## La3InB in Pm-3m, No. 221, compare: mixture
BEEF-vdW results
formation energy calculated with the BEEF-vdW functional: -0.171 eV/atom
σ(ΔE_f) over the BEEF-vdW ensemble: 0.100 eV/atom
spread in the energy relative to the mixture of competing phases: 71 meV atom⁻¹
ensemble fraction with E < E(competing-phase mixture): 0.00 %

## LaAl4 in I4/mmm, No. 139, compare: mixture
BEEF-vdW results
formation energy calculated with the BEEF-vdW functional: -0.352 eV/atom
σ(ΔE_f) over the BEEF-vdW ensemble: 0.096 eV/atom
spread in the energy relative to the mixture of competing phases: 30 meV atom⁻¹
ensemble fraction with E < E(competing-phase mixture): 32 %
experiment: LaAl4 (β'): formation enthalpy = -176 kJ/mol

## ZrAsP in Pnma, No. 62, compare: mixture
BEEF-vdW results
formation energy calculated with the BEEF-vdW functional: -0.874 eV/atom
σ(ΔE_f) over the BEEF-vdW ensemble: 0.154 eV/atom
spread in the energy relative to the mixture of competing phases: 62 meV atom⁻¹
ensemble fraction with E < E(competing-phase mixture): 20 %

## B2 PdIn, compare: mixture
BEEF-vdW results
formation energy calculated with the BEEF-vdW functional: -0.481 eV/atom
σ(ΔE_f) over the BEEF-vdW ensemble: 0.087 eV/atom
spread in the energy relative to the mixture of competing phases: 34 meV atom⁻¹
ensemble fraction with E < E(competing-phase mixture): 60 %
experiment: formation enthalpy = -122.8 kJ/mol (powder, 320 K, liquid-tin solution calorimetry)